{"compound": "scandium oxybromide (ScOBr)", "system": "two-dimensional (2D) nanosheet", "method": "HSEsol", "calculated maximum gap around the Fermi energy [eV]": 4.699, "calculated energy of the lowest unoccupied state relative to the highest occupied state [eV]": 4.699}
{"compound": "Bi2STeCl2", "space_group": "P3m1", "system": "Sb substituting for Te, 11.1% Sb", "method": "r2SCAN+rVV10", "calculated maximum gap around the Fermi energy [eV]": 1.048, "calculated energy of the lowest unoccupied state relative to the highest occupied state [eV]": 0.000}
{"compound": "Y3Sc2InN6", "space_group": "P4mm", "system": "neutral Sc-on-Y antisite (site 1 of 3), 48-atom cell", "method": "HSE06", "calculated maximum gap around the Fermi energy [eV]": 1.256, "calculated energy of the lowest unoccupied state relative to the highest occupied state [eV]": 1.256}
{"compound": "orthorhombic Ga2BN3", "space_group": "Imm2", "system": "neutral antisite Ga on the N sublattice (GaN) (next to 1 B), 30-atom cell", "method": "GW (G0W0 from r2SCAN)", "calculated maximum gap around the Fermi energy [eV]": 1.921, "calculated energy of the lowest unoccupied state relative to the highest occupied state [eV]": 1.921}
{"compound": "rhombohedral CaNiPt3O8", "space_group": "R-3m", "method": "r2SCAN+rVV10", "calculated maximum gap around the Fermi energy [eV]": 2.052, "calculated energy of the lowest unoccupied state relative to the highest occupied state [eV]": 2.052}
{"compound": "monoclinic ordered In0.75Al0.25As", "space_group": "Pm", "system": "neutral missing Al atom (VAl) (site 1 of 2), 32-atom cell", "method": "HSE06", "calculated maximum gap around the Fermi energy [eV]": 0.656, "calculated energy of the lowest unoccupied state relative to the highest occupied state [eV]": 0.000}
{"compound": "trigonal BaSrAl4O8", "space_group": "P-31m", "system": "neutral missing Al atom (VAl), 42-atom cell", "method": "HSE06", "calculated maximum gap around the Fermi energy [eV]": 3.290, "calculated energy of the lowest unoccupied state relative to the highest occupied state [eV]": 0.729, "M_tot per cell [μ_B]": 3, "maximum local spin moment [μ_B]": 0.739}
{"compound": "delafossite AgInO2", "space_group": "R-3m", "system": "Ga substituting for Ag, 1 in 7", "method": "PBEsol", "calculated maximum gap around the Fermi energy [eV]": 0.312, "calculated energy of the lowest unoccupied state relative to the highest occupied state [eV]": 0.312, "lab value": "undoped AgInO2 (α, delafossite, R-3m): band gap = 1.92 eV"}
{"compound": "tetragonal Ag6SiSO8", "space_group": "I41/amd", "system": "Hf at the Ag position (HfAg) (4-fold site), 1 in 12", "method": "HSE06", "calculated maximum gap around the Fermi energy [eV]": 0.396, "calculated energy of the lowest unoccupied state relative to the highest occupied state [eV]": 0.000}
{"compound": "orthorhombic Cd8S5SeTe2", "space_group": "Pmm2", "system": "neutral missing Cd atom (VCd) (site 1 of 6), 32-atom cell", "method": "HSEsol", "remark": "doubtful", "calculated maximum gap around the Fermi energy [eV]": 0.786}
{"compound": "CuPt-ordered Ga2PAs", "space_group": "R3m", "system": "neutral Ga-on-As antisite, 28-atom cell", "method": "PBEsol+D3(BJ)", "calculated maximum gap around the Fermi energy [eV]": 0.567, "calculated energy of the lowest unoccupied state relative to the highest occupied state [eV]": 0.000, "lab value": "undoped Ga2PAs (alloy, F-43m): band gap = 2.0 eV (300 K)"}
{"compound": "rhombohedral KSrBr3", "space_group": "R-3", "system": "neutral missing Sr atom (VSr), 30-atom cell", "method": "CAM-B3LYP", "calculated maximum gap around the Fermi energy [eV]": 6.058, "calculated energy of the lowest unoccupied state relative to the highest occupied state [eV]": 6.058}
{"compound": "Sc2InGaN4", "space_group": "Pmmm", "method": "r2SCAN-L", "calculated maximum gap around the Fermi energy [eV]": 0.636, "calculated energy of the lowest unoccupied state relative to the highest occupied state [eV]": 0.636}
{"compound": "rhombohedral potassium dichloroiodate(I) (KICl2)", "space_group": "R-3m", "system": "Se at the I position (SeI), 1 in 7", "method": "r2SCAN+D3(BJ)-ATM", "calculated maximum gap around the Fermi energy [eV]": 1.512, "calculated energy of the lowest unoccupied state relative to the highest occupied state [eV]": 0.000}
{"compound": "rhombohedral rubidium chloride (RbCl)", "space_group": "R3m", "system": "Ba at the Rb position (BaRb) (site 1 of 2), 1 in 14", "method": "BEEF-vdW", "calculated maximum gap around the Fermi energy [eV]": 4.825, "calculated energy of the lowest unoccupied state relative to the highest occupied state [eV]": 0.000, "lab value": "undoped RbCl (NaCl type, Fm-3m): band gap = 8.2 eV"}
{"compound": "wurtzite-stannite Cu2HgSiS4", "method": "HSE06", "calculated maximum gap around the Fermi energy [eV]": 1.667, "calculated energy of the lowest unoccupied state relative to the highest occupied state [eV]": 1.667}
{"compound": "tetragonal CdSnWO6", "space_group": "P42nm", "system": "neutral missing Cd atom (VCd), 36-atom cell", "method": "r2SCAN+D3(BJ)-ATM", "calculated maximum gap around the Fermi energy [eV]": 1.607, "calculated energy of the lowest unoccupied state relative to the highest occupied state [eV]": 0.000}
{"compound": "monoclinic InAl5N5P", "space_group": "Cm", "method": "HSE06", "calculated maximum gap around the Fermi energy [eV]": 0.816, "calculated energy of the lowest unoccupied state relative to the highest occupied state [eV]": 0.816}
{"compound": "rhombohedral SrCeN2", "space_group": "R-3m", "method": "HSE06", "calculated maximum gap around the Fermi energy [eV]": 2.071, "calculated energy of the lowest unoccupied state relative to the highest occupied state [eV]": 2.071}
{"compound": "triclinic LiC2H3O5", "space_group": "P1", "method": "HSE06", "calculated maximum gap around the Fermi energy [eV]": 5.143, "calculated energy of the lowest unoccupied state relative to the highest occupied state [eV]": 5.143}
{"compound": "monoclinic Cs2HfF4Cl2", "space_group": "C2/m", "system": "neutral missing Cl atom (VCl), 36-atom cell", "method": "HSE06", "calculated maximum gap around the Fermi energy [eV]": 4.576, "calculated energy of the lowest unoccupied state relative to the highest occupied state [eV]": 1.713, "M_tot per cell [μ_B]": 1}
{"compound": "Ag2HgGeS2Se2", "space_group": "Fmm2", "system": "Cl substituting for Se, 1 in 8", "method": "HSE06", "calculated maximum gap around the Fermi energy [eV]": 0.553, "calculated energy of the lowest unoccupied state relative to the highest occupied state [eV]": 0.000}
{"compound": "Fr2TlTaO4", "space_group": "Imm2", "method": "HSE06", "calculated maximum gap around the Fermi energy [eV]": 4.700, "calculated energy of the lowest unoccupied state relative to the highest occupied state [eV]": 4.700}
{"compound": "monoclinic chromium thiophosphate (CrPS4)", "space_group": "C2/m", "method": "HSE06", "calculated maximum gap around the Fermi energy [eV]": 2.216, "calculated energy of the lowest unoccupied state relative to the highest occupied state [eV]": 2.216, "maximum local spin moment [μ_B]": 3.009, "lab value": "optical gap = 1.4 eV (optical absorption edge), ordered moment = 2.8 μB (for Cr, give or take 0.1, at 3 K, by neutron diffraction, on a powder)"}